Al2NbZr3C2 (space group P3m1) by MACE-MPA-0 (machine-learned potential) => energy of formation -0.66 eV per atom
Co4AsP3S4 (space group Cm) by DFT (r2SCAN) => energy of formation -0.59 eV per atom
Pt3Ni (space group P4/mmm), +1.6% uniaxial strain along [001], other dimensions held by AM05 => calculated band gap 0.00 eV
Ca2GeAs2 (space group Cmc21) by PET-OMat-S (machine-learned potential) => shear modulus (Hill average) 18.41 GPa, Young's modulus (Hill average) 48.47 GPa, Poisson's ratio (Hill average) 0.317, longitudinal speed of sound in a polycrystal 4.114 km/s, transverse speed of sound in a polycrystal 2.131 km/s, elastic Debye temperature 243.6 K
YMg4La3 (space group P4/mmm) by DFT (PBEsol) => volume 29.0 Å³ per atom
VPt2S6 (space group R-3), spins alternating (10-11) planes by HISS (remark: doubtful: the run may have ended in a false, metastable or unconverged electronic or spin state) => net moment 0.03 μB per atom
Ga3AlTe3Se (space group Cm), ε_biax = -0.5% in the (001) plane by HSE06+D3 => volume 29.3 Å³ per atom
Hf3Ta3In2 (space group I4mm) by MACE-MPA-0 (machine-learned potential) => volume 20.4 Å³ per atom
ZnO (space group P3m1), +2.4% [11-20] uniaxial strain by PET-MAD-S 1.6 (machine-learned potential) => volume 11.9 Å³ per atom [measured: unstrained ZnO (P63mc): volume 11.90 Å³/atom (293 K, diffraction)]
InAu6Cr (space group P4/mmm), AFM, alternating (001) planes by r²SCAN-L => calculated band gap 0.00 eV
TaMo2TiS8 (space group P-6m2), -0.8% [1-100] uniaxial strain by GFN1-xTB (tight binding) (remark: doubtful: it relaxed to a cell whose proportions differ from the given one's by over 8%) => volume 17.4 Å³ per atom
S (space group P42/mnm), under 4 GPa by r²SCAN+D3(BJ) => lattice constant a 5.256 Å, lattice constant c 2.897 Å, density 2.661 g/cm³, mean distance to the nearest neighbour 1.872 Å, shortest distance from S to another atom 1.872 Å [measured: S (phase not stated) at ambient pressure: density 2 g/cm³ (293 K, roll sulfur)]
CaPdO3 (space group P63mc) by AM05 => energy of formation -1.32 eV per atom
ScGa2In5N8 (space group P3m1) by DFT (r2SCAN) => hole mass (harmonic mean over directions) 0.390 m_e
YNiAl3 (space group Pnma), +1.5% uniaxial strain along [010], other dimensions held by DFT (PBEsol) => density of states within about 0.4 eV of the Fermi level 0.452 states/eV per atom, energy relative to the unstrained cell 2.212 meV/atom, uniaxial stress, positive in tension 2.867 GPa
Ga4Al3N4P3 (space group Imm2), +4.5% [010] uniaxial strain by rev-vdW-DF2 => density of states within about 0.4 eV of the Fermi level 0.043 states/eV per atom, energy relative to the unstrained cell 15.38 meV/atom, uniaxial stress, positive in tension 7.243 GPa
AgTa (space group P4/nmm) by r²SCAN+SOC => density of states within about 0.2 eV of the Fermi level 0.787 states/eV per atom
Cr3As2O8 (space group P-1) by r²SCAN+rVV10 (remark: not the ground state) => net moment 0.92 μB per atom
rock-salt CrC, ε_biax = -1% in the (001) plane by DFT (PBEsol) => lowest optical phonon at the zone centre (negative if imaginary) 460.6 cm⁻¹
LiGdS2 (space group R-3m), same cell size and shape as GdInS2 by MS1 => calculated band gap 2.21 eV
MoWSb3 (space group Cm), at 2 GPa by DFT (r2SCAN) => longest distance from W to its first shell of neighbours 2.920 Å, change in volume -1.685 %
PdPt3Ge4 (space group Pm) by DFT (PBEsol) => energy of formation -0.52 eV per atom
SnNb3O8 (space group P2) by DFT (LDA) (remark: doubtful: it includes the strain energy of another functional's geometry) => energy of formation -2.73 eV per atom
TaCr2C2 (space group R-3m) by MACE-MPA-0 (machine-learned potential) => volume 10.3 Å³ per atom
B2 RuTi by DFT (PBEsol) (remark: doubtful: two programs disagree under PBEsol) => refractive index at 589 nm 5.686, extinction coefficient at 193 nm 2.870
Ca4Mn4P4CN3 (space group I4mm) by DFT (PBEsol) => energy of formation -0.84 eV per atom
AlIn5P2As4 (space group P4mm), +1% [110] uniaxial strain by DFT (PBEsol) => volume 21.4 Å³ per atom
FeBaSeO6 (space group C2), spin spiral with a rotation angle of 90° by DFT (PBEsol) => calculated band gap 0.28 eV
Cu2EuSi2 (space group I4/mmm), under 16 GPa by PET-OMat-S (machine-learned potential) => volume 14.6 Å³ per atom
YGaCl6 (space group Fm-3m) by revPBE0 => calculated band gap 4.40 eV
SiS2 (space group P21/c) by rVV10 => calculated band gap 2.84 eV
Cu4Zr6TiY (space group I4mm) by HSEsol => density of states within about 0.4 eV of the Fermi level 0.459 states/eV per atom